NaSmP2S6 (P21/c): theory against experiment

Volume: calculated: GGA-PBE 22.95 Å³/atom; r²SCAN+D3 21.55 Å³/atom; r²SCAN+rVV10 21.67 Å³/atom; PBE0 22.55 Å³/atom; r²SCAN 22.29 Å³/atom; LDA 20.46 Å³/atom; SCAN 22.02 Å³/atom; vdW-DF3-opt2 21.5 Å³/atom; PBE+D3 21.17 Å³/atom; GGA-PBEsol 21.48 Å³/atom; rev-vdW-DF2 21.72 Å³/atom; revTPSS 22.27 Å³/atom; BLYP 25 Å³/atom; HSE 22.6 Å³/atom | experiment: 21.80 Å³/atom (diffraction)